Computed values

Pb2Ge5Si5 [P3m1], -1.6% biaxial strain in the (0001) plane by r2SCAN -> lattice constant a 4.022 Å, c-axis lattice parameter 20.29 Å, crystallographic density Dx 5.362 g/cc, mean NN distance 2.428 Å, shortest center-to-vertex distance in the Si coordination polyhedron 2.384 Å, first-shell Si bond distance (max.) 2.570 Å
SnSi2Ge3 [P3m1], +1% biaxial strain in the (0001) plane by PBEsol -> lattice constant a 4.089 Å, c-axis lattice parameter 9.916 Å, crystallographic density Dx 4.543 g/cc, mean NN distance 2.438 Å, shortest center-to-vertex distance in the Ge coordination polyhedron 2.386 Å, first-shell Ge bond distance (max.) 2.643 Å
ordered In0.8Ga0.2Sb [Imm2, no. 44], uniaxial strain ∥ [001]: +2.4% by r2SCAN -> lattice constant a 4.542 Å, unit-cell edge length b 22.72 Å, c-axis lattice parameter 6.624 Å, crystallographic density Dx 5.527 g/cc, mean NN distance 2.776 Å, shortest center-to-vertex distance in the Ga coordination polyhedron 2.675 Å
Sn2S3Se [P3m1], -0.75% biaxial strain in the (0001) plane by PBE+D3(BJ) -> lattice constant a 3.685 Å, c-axis lattice parameter 23.62 Å, crystallographic density Dx 4.932 g/cc, mean NN distance 2.606 Å, shortest center-to-vertex distance in the Se coordination polyhedron 2.685 Å, first-shell Se bond distance (max.) 2.687 Å
Ca2ZnN2 [I4/mmm, no. 139] by PBE -> lattice constant a 3.595 Å, c-axis lattice parameter 12.59 Å, crystallographic density Dx 3.543 g/cc, mean NN distance 2.062 Å, shortest center-to-vertex distance in the Ca coordination polyhedron 2.397 Å, first-shell Ca bond distance (max.) 2.552 Å; vs experiment: a = 3.583, c = 12.658 Å (powder X-ray diffraction)
TaNbS5 [Amm2], at 3 GPa by PBE -> lattice constant a 4.727 Å, unit-cell edge length b 4.861 Å, c-axis lattice parameter 14.48 Å, crystallographic density Dx 4.333 g/cc, mean NN distance 2.369 Å, shortest center-to-vertex distance in the S coordination polyhedron 2.327 Å
rock-salt HfN [Fm-3m], at 20 GPa by PBE -> lattice constant a 4.445 Å, crystallographic density Dx 14.55 g/cc, mean NN distance 2.223 Å, shortest center-to-vertex distance in the Hf coordination polyhedron 2.223 Å, first-shell Hf bond distance (max.) 2.223 Å, (V − V0)/V0 -6.332 %; vs experiment: HfN (Fm-3m) at ambient pressure: a = 4.527 Å (powder X-ray diffraction), density = 14.1 g/cm³
K3Li3PAs [R3m, no. 160] by PBEsol -> lattice constant a 5.856 Å, c-axis lattice parameter 21.69 Å, crystallographic density Dx 1.887 g/cc, mean NN distance 2.772 Å, shortest center-to-vertex distance in the K coordination polyhedron 3.224 Å, first-shell K bond distance (max.) 4.019 Å
magnesium aluminum oxide [R3m, no. 160], biaxial ε∥ = -1.5%, (0001) plane by PBE -> lattice constant a 5.661 Å, c-axis lattice parameter 14.30 Å, crystallographic density Dx 3.570 g/cc, mean NN distance 1.868 Å, shortest center-to-vertex distance in the O coordination polyhedron 1.816 Å, first-shell O bond distance (max.) 2.050 Å; vs experiment: unstrained MgAl2O4 (spinel, Fd-3m): density = 3.583 g/cm³
MgZnHfSnO6 [R3, no. 146] by r2SCAN -> lattice constant a 5.248 Å, c-axis lattice parameter 14.23 Å, crystallographic density Dx 7.089 g/cc, mean NN distance 2.014 Å, shortest center-to-vertex distance in the Mg coordination polyhedron 2.027 Å, first-shell Mg bond distance (max.) 2.180 Å
Pt2GeSi [P4/mmm], at 8 GPa by PBE -> lattice constant a 2.978 Å, crystallographic density Dx 13.56 g/cc, mean NN distance 2.627 Å, average of the 14 shortest interatomic distances from the Pt site 2.884 Å
NdFe2Al10 [Cmcm] by PBE -> lattice constant a 8.979 Å, unit-cell edge length b 10.18 Å, c-axis lattice parameter 9.043 Å; vs experiment: a = 9.015, b = 10.216, c = 9.079 Å (295 K, neutron powder diffraction, on the paper's own axes)